Task: estimate the PBE result for AuNaTe₄ (P2/c, No. 13) (at 4 GPa).
Answer: volume 28.7 A^3/atom

Task: estimate the rev-vdW-DF2 result for Pb₂STe (P4/mmm, No. 123).
Answer: volume 32.2 A^3/atom

Q: What does LDA give for AlBN₂ (R3m, No. 160)?
A: The volume is 8.0 A^3/atom.

Q: What does MACE-MPA-0 (machine-learned potential) give for GeO₈Si₃ (C2, No. 5)?
A: The volume is 15.7 A^3/atom.

Experiment gives H2Lu (Fm-3m) a volume of 10.62 Å³/atom (diffraction).
Task: estimate the rev-vdW-DF2 result for fluorite-type H₂Lu (Fm3̄m, No. 225).
Answer: volume 10.3 A^3/atom

In experiments on Co (Fm-3m), the volume is 11.13 Å³/atom (291 K, diffraction).
Task: estimate the r2SCAN result for Co (Fm-3m).
Answer: volume 10.8 A^3/atom

Task: estimate the PBE result for CoGa₅In₅La₂ (I4̄m2, No. 119).
Answer: volume 23.8 A^3/atom

Task: estimate the MACE-MPA-0 (machine-learned potential) result for MnFe2 (C2/m) (-0.75% uniaxial strain along [100]).
Answer: volume 10.7 A^3/atom

Task: estimate the SevenNet-l3i5 (machine-learned potential) result for HfN₂W (P6̄, No. 174) (+2.4% biaxial strain in the (0001) plane).
Answer: volume 12.1 A^3/atom

Task: estimate the PBE result for GeSn₇ (P4̄3m, No. 215) (+0.75% biaxial strain in the (110) plane).
Answer: volume 35.5 A^3/atom

Q: What does PBE+D3(BJ) give for ZrTe2 (P-3m1) (+1% biaxial strain in the (0001) plane)?
A: The volume is 28.5 A^3/atom.

Q: What does MACE-MPA-0 (machine-learned potential) give for Co₃Fe₂Pt₃ (Pmmm, No. 47)?
A: The volume is 13.2 A^3/atom.

As measured, Cl3V (R-3) has a volume of 22.62 Å³/atom (diffraction).
Q: What does rVV10 give for Cl₃V (R3̄, No. 148) (remark: not the ground state)?
A: The volume is 22.4 A^3/atom.

Q: What does MACE-MPA-0 (machine-learned potential) give for Co₃RuSi₈ (C2/m, No. 12) (at 6 GPa)?
A: The volume is 13.1 A^3/atom.

Q: What does LDA give for MgO₃Zn₂ (Cm, No. 8) (+1.5% biaxial strain in the (001) plane)?
A: The volume is 11.5 A^3/atom.

Task: estimate the PBEsol result for As₈Ge₃Si₂Sn (Pm, No. 6).
Answer: volume 24.3 A^3/atom

Q: What does PBE+D3(BJ) give for F₅InTa (Immm, No. 71)?
A: The volume is 20.2 A^3/atom.

Task: estimate the PBEsol result for C₄Ti₃Zr₃ (P3m1, No. 156).
Answer: volume 13.8 A^3/atom

Task: estimate the PBE result for AgBiO₂ (P4mm, No. 99).
Answer: volume 16.4 A^3/atom

Experimentally, unstrained MnO2 (P42/mnm) has a volume of 9.25 Å³/atom (diffraction).
Q: What does MACE-MPA-0 (machine-learned potential) give for β-MnO2 (P42/mnm) (+1.2% biaxial strain in the (001) plane)?
A: The volume is 10.0 A^3/atom.

Q: What does PW91 give for IrS₆Sr₂Ti (I4/m, No. 87)?
A: The volume is 21.0 A^3/atom.

Task: estimate the PET-OMat-S (machine-learned potential) result for Co₃NiSi₈ (I4/mmm, No. 139) (-0.75% uniaxial strain along [110]).
Answer: volume 12.8 A^3/atom

Task: estimate the PBEsol result for MoW (Imma, No. 74) (started as Imma).
Answer: volume 15.5 A^3/atom

Experimentally, Cl2Mg (R-3m) has a volume of 21.88 Å³/atom (diffraction).
Q: What does r2SCAN+rVV10 give for CdCl2-type Cl₂Mg?
A: The volume is 22.0 A^3/atom.